Q: What does r²SCAN0 give for Cs<sub>2</sub>CdClI<sub>3</sub> in Immm?
A: The calculated bandgap energy is 3.86 eV.

Task: estimate the MACE-MPA-0 (machine-learned potential) result for Y<sub>6</sub>In<sub>3</sub>O<sub>2</sub> in I4/mmm.
Answer: second-order elastic constant C<sub>44</sub> 23.02 GPa, ν<sub>H</sub> 0.277, longitudinal wave velocity of the polycrystalline aggregate 4.169 km s⁻¹, speed of sound (shear waves, polycrystal) 2.316 km s⁻¹ and Debye characteristic temperature from elastic data 263.4 K

Q: What does MACE-MPA-0+D3(BJ) (machine-learned potential) give for WCl<sub>6</sub> in R-3 ([1-100], [11-20] shear strain component = +2.25%)?
A: The E<sub>strain</sub> is 0.428 meV atom⁻¹ and the shear stress τ is 0.221 GPa.

Q: What does MS1 give for Ba3SrO4 in Amm2?
A: The V/N is 26.1 Å3/atom.

Q: What does GW (G0W0 from LDA) give for SrAuO<sub>2</sub> in C2/m ([010] axis strained uniaxially by -0.5%)?
A: The calculated direct band gap is 3.249 eV.

Q: What does r²SCAN-L give for Rh5InAl4 in P4/mmm?
A: The V/N is 14.1 Å3/atom.

Task: estimate the hybrid DFT (HSE06) result for anti-ReO3 Cu<sub>3</sub>N ([001], [110] shear strain component = +1.8%).
Answer: calculated direct band gap 1.687 eV, E<sub>strain</sub> 0.319 meV atom⁻¹ and shear stress τ 0.408 GPa
As measured, Cu3N (Pm-3m) has a smallest direct gap of 2.22 eV (film, deposited at N2 flow ratio 0.7, 5.0 Pa, Tauc plot).

Task: estimate the r²SCAN50 result for Ca<sub>2</sub>SnTe<sub>3</sub> in P-3m1.
Answer: V/N 32.5 Å3/atom

Task: estimate the DFT-PBEsol result for Hf<sub>2</sub>Pb<sub>2</sub>C in R-3m.
Answer: D(E) averaged from about 0.2 eV below to about 0.2 eV above E<sub>F</sub> 0.609 states/eV per atom

Task: estimate the r²SCAN+D3(BJ) result for TiSSe in Cm.
Answer: ρ 4.255 g/cm3, mean NN distance 2.466 angstrom, a 12.47 angstrom, unit-cell parameter b 3.404 angstrom, cell parameter along the c axis 5.887 angstrom and lattice parameter β (conventional cell) 97.23 °

Task: estimate the hybrid DFT (HSE06) result for KLi<sub>2</sub>LaBi<sub>2</sub> in P-3m1.
Answer: calculated direct band gap 1.460 eV and hole effective mass (harmonic mean over directions) 0.209 m_e

Q: What does mBEEF give for B19 NbPt?
A: The D(E) averaged from about 0.2 eV below to about 0.2 eV above E<sub>F</sub> is 0.841 states/eV per atom and the ⟨v<sub>F</sub>⟩ is 4.096 10⁵ m/s.

Q: What does DFT (r2SCAN) give for Cl in Cmce (pressurized to 3 GPa) (remark: doubtful)?
A: The hole effective mass (harmonic mean over directions) is 1.265 m_e.

Task: estimate the evGW@r²SCAN result for cubic SrTiO<sub>3</sub> ((111) biaxial strain, ε<sub>∥</sub> = +2.4%, ε<sub>⊥</sub> = 0).
Answer: calculated direct band gap 4.380 eV
Measurements on unstrained SrTiO3 (Pm-3m) find a smallest direct gap of 3.85 eV (spectroscopic ellipsometry at room temperature).

Q: What does DFT (r2SCAN) give for Na<sub>2</sub>CrO<sub>4</sub> in R-3 ((0001)-plane biaxial strain: +1%)?
A: The V/N is 15.1 Å3/atom.
Experimentally, unstrained Na2CrO4 (Cmcm) has a volume of 13.84 Å³/atom (diffraction).

Task: estimate the PET-OMat-S (machine-learned potential) result for Rh2Ni3 in Immm.
Answer: minimum optical phonon frequency ω<sub>min</sub> at the Γ point (imaginary modes negative) 104.5 1/cm

Q: What does DFT (r2SCAN) give for La2V2C3 in C2/m (on the lattice of La2Cr2C3)?
A: The mean NN distance is 2.141 angstrom and the V-site bond length averaged over the 4 nearest neighbours is 1.979 angstrom.

Q: What does hybrid DFT (HSE06) give for NpB<sub>2</sub>C in R-3m?
A: The calculated bandgap energy is 0.00 eV.

Q: What does r²SCAN+D3(BJ) give for CH<sub>4</sub>N<sub>2</sub>O in P4/nmm?
A: The V/N is 8.5 Å3/atom.

Q: What does MACE-MPA-0 (machine-learned potential) give for ReAu3Cu in C2/c (-1% biaxial strain in the (100) plane)?
A: The V/N is 16.1 Å3/atom.

Task: estimate the MEAM (force field) result for CoPt<sub>7</sub> in Fm-3m.
Answer: V/N 14.7 Å3/atom

Task: estimate the DFT-PBEsol result for LuFeNO in P4/mmm.
Answer: longitudinal wave velocity of the polycrystalline aggregate 5.757 km s⁻¹, speed of sound (shear waves, polycrystal) 3.340 km s⁻¹ and Debye characteristic temperature from elastic data 490.5 K

Q: What does DFT (r2SCAN) give for CsInHgSe2 in Cmme?
A: The ρ is 5.559 g/cm3, the mean NN distance is 2.969 angstrom, the a is 6.058 angstrom, the unit-cell parameter b is 15.45 angstrom, the cell parameter along the c axis is 7.738 angstrom and the Hg-site bond length averaged over the 4 nearest neighbours is 2.735 angstrom.

Task: estimate the EAM (force field) result for Co<sub>2</sub>NiAl<sub>3</sub> in P3m1.
Answer: minimum optical phonon frequency ω<sub>min</sub> at the Γ point (imaginary modes negative) 66.38 1/cm